DFT results

We ran HSE06@PBE on 1T-HfS2 (P-3m1) (+3% biaxial strain in the (0001) plane) and found that its calculated VBM–CBM gap is 1.95 eV. Experiment gives unstrained HfS2 (1T octahedral layered, P-3m1) a band gap of 1.96 eV.
We ran LDA on matlockite-type SrFBr and found that its calculated VBM–CBM gap is 5.24 eV.
When W2S3Te (P3m1) (+1% uniaxial strain along [1-100]) is calculated with rev-vdW-DF2, the calculated VBM–CBM gap is 0.42 eV.
We ran r2SCAN+D3(BJ)-ATM on MgZn3Se4 (P3m1) and found that its calculated VBM–CBM gap is 2.11 eV.
When α-AlCuCl4 is calculated with HSE, the calculated VBM–CBM gap is 4.50 eV. In the lab, it shows an optical gap of 4.3 eV (powder, diffuse reflectance edge).
We ran LAK on CdMg3O4 (Pm-3m) (on the lattice of Mg3NiO4) and found that its calculated VBM–CBM gap is 2.67 eV.
We ran PBE+D3(BJ) on HgPbTe2 (R3m) (+2.4% biaxial strain in the (0001) plane) and found that its calculated VBM–CBM gap is 0.39 eV.
We ran GGA-PBEsol on RbNaO (P4/nmm) and found that its calculated VBM–CBM gap is 0.86 eV.